DFT results

With r²SCAN, we obtain for Th2ScGa6 [P6/mmm] a net spin moment of 0.00 Bohr magnetons per atom.
With r²SCAN, we obtain for 2H-MoSeS [#186] a hole effective mass in the heaviest direction of 1.00 m₀, an energy separation between the highest and second-highest valence bands at the VBM k-point of 0.71 eV, a minimum energy separation to the next conduction band for states near the CBM of 0.00 eV, a smallest separation ΔE$_{min}$ to the next band for near-edge hole states of 0.33 eV and an average effective mass of the heavier carrier of 0.95 m₀.
With r2SCAN+D4, we obtain for Cl1 F5 H4 [#1] a theoretical electronic band gap of 3.76 eV.
Calculations on the strontium calcium tin sulfide Sr$_2$Ca$_2$SnS$_5$ [#12] with HSE yield a theoretical smallest valence-to-conduction band separation at the same k-point of 2.20 eV.
Calculations on the silver tantalum oxide AgTaO$_3$ [#167] with r²SCAN yield a theoretical electronic band gap of 2.31 eV.
Calculations on Ge1 Mg3 Se4 [#160] with r2SCAN+rVV10 yield an average effective mass of the heavier carrier of 0.22 m₀.
Calculations on the tungsten telluride WTe$_2$ [#187] with HSE yield a theoretical electronic band gap of 1.37 eV. In experiments on WTe2 (Pmn21), the band gap is 0.07 eV (nanostructure, 1 layer, micro-focus laser ARPES at 30-40 K).
Calculations on intermetallic Au$_2$HgTl$_2$Bi [#160] with isotropic Eliashberg theory in PBEsol yield a superconducting transition temperature from isotropic Eliashberg theory of 1.3 K.